Computed values

r²SCAN run on BaRh3Ge2 in P6/mmm finished: average volume per atom = 18.3 Å^3/atom
r²SCAN run on CsCN7 in P212121 finished: average volume per atom = 16.2 Å^3/atom; vs measured: volume 15.95 Å³/atom (200 K, diffraction)
r2SCAN+rVV10 run on NiPdSe4 in P2/m finished: average volume per atom = 19.0 Å^3/atom
r2SCAN+rVV10 run on AuSeCl7 in P21/c finished: average volume per atom = 26.6 Å^3/atom; vs measured: volume 27.64 Å³/atom (diffraction)
r2SCAN+rVV10 run on K4OI2 in I4/mmm finished: average volume per atom = 33.6 Å^3/atom
r²SCAN run on Cs2AgCuF6 in I4/mmm finished: average volume per atom = 16.3 Å^3/atom
r²SCAN run on ZnCO3 in Pnma finished: average volume per atom = 9.7 Å^3/atom; vs measured: ZnCO3 (R-3c): volume 9.39 Å³/atom (diffraction)
r²SCAN run on Mg5In4Al in P4/mmm finished: average volume per atom = 22.0 Å^3/atom
r²SCAN run on ZrIr2Si2 in P4/nmm finished: average volume per atom = 15.7 Å^3/atom
r²SCAN run on Mn7ZnN2 in P4/mmm finished: average volume per atom = 12.1 Å^3/atom
r²SCAN run on ScPt9Sn2 in P4/mmm finished: average volume per atom = 16.1 Å^3/atom
r²SCAN run on RhCu2Zn3 in Cmmm finished: average volume per atom = 12.8 Å^3/atom